DFT results

Formula  Space group  Case  Theory  Remark  Result  experiment
Cu2CdGeSSe3  Cm  (010) surface, 4.0 Å film  GGA-PBEsol  -  theoretical smallest direct gap 1.651 eV  -
Sr2ZnPBi  P21/m  (010) surface plane, thickness t = 6.7 Å  N12  -  theoretical smallest direct gap 0.778 eV  -
strontium trisulfide  P-421m  (100) surface plane, thickness t = 6.7 Å  HSE06 hybrid DFT  -  theoretical smallest direct gap 2.626 eV  -
rock-salt NaCl  Fm-3m  (001) surface, 5.6 Å film  HSE06@PBE  -  theoretical smallest direct gap 6.399 eV  bulk NaCl (NaCl type, Fm-3m): band gap 8.5 eV
LiMgCl2Br  P21/m  (010) surface plane, thickness t = 5.6 Å  HSE06 hybrid DFT  -  theoretical smallest direct gap 5.770 eV  -
calcium mercury bromide CaHgBr2  R-3m  (11-20) surface plane, thickness t = 6.2 Å  DFT-LDA  -  theoretical smallest direct gap 2.712 eV  -
calcium nitride chloride  P63/mmc  -  r2SCAN+D3(BJ)  -  theoretical smallest direct gap 2.874 eV  -
CsRbTlBi intermetallic  -  (010) surface slab, thickness ≈ 9 Å, indices referred to the ordered cell, Na substituted for the outermost Rb  r2SCAN meta-GGA  -  theoretical smallest direct gap 0.610 eV  -
calcium thallium iodide CaTl2I4  C2/m  (100) surface plane, thickness t = 19.6 Å  HSE06 hybrid DFT  doubtful: the cells may differ in a second way, such as a distortion that only some of them made, so their differences needn't come from the stated change  theoretical smallest direct gap 3.534 eV  -
CdZn2S2Te  P3m1  (11-20) surface plane, thickness t = 8.1 Å  HISS  -  theoretical smallest direct gap 2.801 eV  -
francium tin iodide Fr2SnI4  I4/mmm  (100) surface plane, thickness t = 12.3 Å  GGA-PBEsol  -  theoretical smallest direct gap 1.301 eV  -
Cs2PbBrI3  Immm  (010) surface plane, thickness t = 9.3 Å  r2SCAN meta-GGA  -  theoretical smallest direct gap 2.514 eV  -
K2SnBr4  C2/m  (100) surface, 6.2 Å film  evGW0@r2SCAN  -  theoretical smallest direct gap 5.725 eV  -
beryllium thallium bromide BeTlBr3  C2/m  (001) surface plane, thickness t = 16.3 Å  GAM  -  theoretical smallest direct gap 3.819 eV  -
magnesium zinc telluride MgZn3Te4  -  (11-20) surface slab, ~11 Å thick  HISS  -  theoretical smallest direct gap 3.317 eV  -
In2Ga2AsSb3  P3m1  (11-20) surface plane, thickness t = 11.0 Å  DFT-LDA  -  theoretical smallest direct gap 0.546 eV  -
Cd2OTe  I-42d  (110) surface plane, thickness t = 8.2 Å  HSE06 hybrid DFT  -  theoretical smallest direct gap 1.400 eV  -
YAlO3  -  (010) film, about 11 Å thick (on the ordered crystal's own axes), with S for the outermost O  r2SCAN meta-GGA  -  theoretical smallest direct gap 2.307 eV  -
mercury bismuth arsenide HgBiAs  -  (11-20) surface slab, ~8 Å thick  HSE12s  -  theoretical smallest direct gap 1.127 eV  -
In2GaPSb2  I-4m2  -  HISS  -  theoretical smallest direct gap 0.608 eV; hole mass (harmonic mean over directions) 0.103 m_e  -
Sb6S2Te7  C2/m  (110) surface, 8.2 Å film  r2SCAN meta-GGA  -  theoretical smallest direct gap 0.676 eV  -
PbSnPo2  R-3m  (11-20) surface, 9.2 Å film  HISS  -  theoretical smallest direct gap 0.912 eV  -
Ag2GeS3  Imm2  (100) surface plane, thickness t = 7.6 Å  WC  -  theoretical smallest direct gap 1.406 eV  bulk Ag2GeS3 (Cmc21): smallest direct gap 2.13 eV (powder, UV-vis diffuse reflectance)
Y2O2BrI  P4mm  atomically thin sheet, layer count 2  HSE06+D3  -  theoretical smallest direct gap 4.873 eV; hole mass (harmonic mean over directions) 0.464 m_e  -